Calculated properties

SrSiTaVO₈ (P3, no. 143) by DFT (r2SCAN) (remark: doubtful) => mh* (harmonic average over directions) 2.046 m0
PtZr₂S₂Se₄ (P3m1, no. 156) by hybrid DFT (HSE06) => calculated minimum vertical band gap 1.482 eV
CaPtPdGe2 (I-4m2) by DFT (PBEsol) => formation enthalpy -0.76 eV/atom
MnMgF₆ (P312, no. 149) by SCAN => average volume per atom 11.0 Å³/atom
Xe (xenon) (P6₃/mmc, no. 194), at 3 GPa by rVV10 => calculated VBM–CBM gap 6.04 eV [expt.: Xe (solid) at ambient pressure: band gap 9.3 eV (at normal density)]
NbZr₂ScC₄ (Cmmm, no. 65) by RPA@r2SCAN => configurational energy (P2/m ordering taken as zero) -5.930 meV atom⁻¹
TaTi₄C₅ (I4/m, no. 87), at 5 GPa by hybrid DFT (HSE06) => average volume per atom 10.0 Å³/atom
MoNi (Pm3̄m, no. 221) by PET-OMat-S (machine-learned potential) (remark: doubtful: the cell is unstable against strain in DFT) => elastic stiffness constant C11 75.06 GPa, elastic stiffness constant C12 290.5 GPa, elastic stiffness constant C44 65.01 GPa
BiAsTe (Pnma) by B3PW91 => calculated VBM–CBM gap 0.91 eV
Sr2LuO3F (P4/nmm), on the lattice of Sr2ScO3F by hybrid DFT (HSE06) => calculated minimum vertical band gap 4.718 eV
Zn₆TeS₅ (P31m, no. 157) by Stillinger-Weber (force field) => shear modulus (VRH average) 28.76 GPa, Young's modulus E in the Hill approximation 76.67 GPa, elastic stiffness constant C11 117.6 GPa, elastic stiffness constant C12 58.87 GPa, elastic stiffness constant C13 53.84 GPa, elastic stiffness constant C33 120.0 GPa
Ta2MnIn (P4/mmm) by PET-OMat-S (machine-learned potential) => compression modulus 155 GPa
Cu₃Ag₂ (R3̄m, no. 166) by DFT (r2SCAN) => average volume per atom 14.0 Å³/atom
ordered MnSi₀.₅Ge₀.₅ (P2₁, no. 4), +1.6% biaxial strain in the (001) plane by DFT (PBEsol) => N(E) within ~0.2 eV of EF 0.722 states/eV per atom, spin polarization near EF -39.16 %, highest spin magnetic moment among all atomic sites 1.126 Bohr magnetons, E(ε) − E(0) 7.936 meV atom⁻¹, average in-plane stress (tensile positive) 6.429 GPa
Ir₂Fe (P3̄m1, no. 164), spins 120° spiral by DFT (LDA) => highest spin magnetic moment among all atomic sites 1.865 Bohr magnetons
Sm₄SbSe₃ (I4/mmm, no. 139), -3% biaxial strain in the (001) plane, other dimensions held by HISS (remark: doubtful: the cells may be in different spin or electronic states, so their differences needn't come from the stated change) => net spin moment 2.85 Bohr magnetons per atom
Zn₃Cd₃SSe₅ (Cm, no. 8) by hybrid DFT (HSE06) => formation enthalpy -0.80 eV/atom
ordered Mg₀.₈Zn₀.₂Se₀.₄Te₀.₆ (Cm, no. 8) by DFT (PBEsol) => mh* (harmonic average over directions) 0.585 m0
NaAc2OsSe6 (Fm-3m) by PET-OMat-S (machine-learned potential) => lowest optical phonon frequency at Γ (imaginary shown as negative) -91.85 1/cm
SnAu2SbBi2 (Cm) by DFT (PBEsol) => compression modulus 71 GPa
TiPdGe (P-6m2) by DFT (r2SCAN) => N(E) within ~0.2 eV of EF 0.486 states/eV per atom, shear modulus (VRH average) 62.22 GPa, Young's modulus E in the Hill approximation 165.3 GPa, elastic stiffness constant C11 280.1 GPa, elastic stiffness constant C12 165.4 GPa, elastic stiffness constant C13 90.41 GPa
Pb₃La₄ (R3̄, no. 148) by PET-MAD-S 1.6 (machine-learned potential) => average volume per atom 34.2 Å³/atom [expt.: Pb3La4 (I-43d): volume 33.81 Å³/atom (diffraction)]
C₄H₁₂Cl₂PtS₂ (P2₁/c, no. 14), at 1.5 GPa by HSE06+D3 => distance from carbon to the furthest atom in its first coordination sphere 1.089 Å, ΔV/V0 -9.558 %
Au₇Mo (P6̄m2, no. 187) by DFT (PBEsol) => average volume per atom 16.8 Å³/atom
Nb6ZnBi2 (P-62m) by DFT (r2SCAN) => N(E) within ~0.2 eV of EF 0.657 states/eV per atom, shear modulus (VRH average) 45.87 GPa, Young's modulus E in the Hill approximation 123.8 GPa, elastic stiffness constant C11 199.1 GPa, elastic stiffness constant C12 127.8 GPa, elastic stiffness constant C13 97.49 GPa
RuScSr₂O₆ (P1̄, no. 2) by DFT (PBEsol) => average volume per atom 12.5 Å³/atom
Nb₅TaN₆ (Amm2, no. 38) by DFT (PBEsol) => formation enthalpy -1.38 eV/atom
NiCo₂Fe (I4̄m2, no. 119) by DFT (r2SCAN) => average volume per atom 10.9 Å³/atom
rocksalt indium phosphide by GAM => average volume per atom 21.7 Å³/atom [expt.: InP (F-43m): volume 25.41 Å³/atom (diffraction)]
O (oxygen) (P4₂/mnm, no. 136), at 4 GPa by SOGGA => net spin moment 1.00 Bohr magnetons per atom
BaK₂SiSe₄ (I4̄2m, no. 121) by SG4 => mh* (harmonic average over directions) 1.012 m0
Al₄In₃AsSb₆ (R3m, no. 160) by GAM => calculated VBM–CBM gap 0.00 eV